DFT results

Formula  Space group  System  Theory  Remark  Theoretical smallest direct gap [eV]  experiment
ordered Cd0.5Zn0.5Se  P-4m2  -  DFT-PBEsol  -  0.721  Cd0.5Zn0.5Se (alloy, F-43m): band gap = 2.1 eV (experimental value quoted from Adachi's 2009 compilation)
Sc2InGaSe6  R3  ε_biax = -1% in the (0001) plane  DFT-PBEsol  -  0.416  -
orthorhombic V2O5  Pmmn  -  B3LYP  -  3.839  smallest direct gap = 2.3 eV (powder, diffuse reflectance)
Zn4SnSiO8  C2/m  using the Cd4SnSiO8 cell parameters  DFT-PBEsol  -  0.566  -
cubic Na2MoO4  -  ε_biax = -1.5% in the (111) plane  PBE0@PBE  -  6.950  unstrained Na2MoO4 (Fd-3m): optical gap = 4.57 eV (absorption edge from [F(R)hv]^2 plot, UV-Vis diffuse reflectance)
SnGeSb4Te8  P2/m  -1.5% uniaxial strain along [100]  HSE06@PBE  doubtful: the step to a band edge, which was taken from another method's bands, may not hold here  0.422  -
ZnSiN2  P3m1  +3.6% biaxial (0001) strain at constant perpendicular cell length  DFT (LDA)  -  0.664  -
CdZn2S3  Imm2  -  HSE06@PBE  -  2.563  -
WMoSe3Te  P3m1  -  DFT-PBE  -  0.967  -
SnO2  P6_222  -  mBJ  -  4.023  SnO2 (rutile, P42/mnm): band gap = 3.5 eV
SrCaTi2O6  P4/mmm  using the SrCaHf2O6 cell parameters  DFT-PBEsol  -  1.753  -
α-alane (AlH3)  -  at p = 4.5 GPa  GW (G0W0@PBE)  -  5.030  AlH3 (R-3c) at ambient pressure: optical gap = 3.72 eV (powder, UV-vis diffuse reflectance absorption edge)
PbHfO2S  P4/mmm  -  DFT-HSE06  -  2.158  -
PbTiO3  Amm2  -  DFT-PBE  -  2.612  -
α-quartz SiO2  -  -  DFT-PBEsol  -  5.991  SiO2 (P42/mnm): optical gap = 8.75 eV (single crystal, 290 K, optical absorption threshold)
wurtzite MgTe  P6_3mc  at p = 1 GPa  GW (G0W0@PBE)  -  3.855  MgTe (β, wurtzite, P63mc) at ambient pressure: band gap = 3.49 eV (direct)